Computed values

| Crystal | Space group | experimental value | Functional | Remark | Energy of formation [eV per atom] |
|---|---|---|---|---|---|
| Ti<sub>2</sub>TaC<sub>2</sub> | C2/c | - | OFR2 | - | -0.83 |
| Ba<sub>2</sub>HfS<sub>2</sub>Se<sub>2</sub> | I4/mmm | - | GGA-PBEsol | - | -1.94 |
| CsAlC2O6 | R-3 | - | PBEsol+D3(BJ) | - | -2.08 |
| YC2 | P6/mmm | YC2 (I4/mmm): formation enthalpy = -90.9 kJ/mol (give or take 0.059, at 298 K, by Knudsen effusion mass spectrometry) | MACE-MPA-0 (machine-learned potential) | - | 0.62 |
| Ti<sub>2</sub>Fe<sub>3</sub>S<sub>4</sub> | Cm | - | DFT-LDA | doubtful: it includes the strain energy of another functional's geometry | -0.80 |
| TaW<sub>3</sub>Si<sub>8</sub> | Pmmm | - | SCAN | - | -0.29 |
| Br2 I4 Rb2 Th1 | C2/m | - | r²SCAN | - | -1.90 |
| ordered Sn<sub>0.375</sub>Si<sub>0.625</sub> | R3m | - | PET-MAD-S 1.6 (machine-learned potential) | - | 0.20 |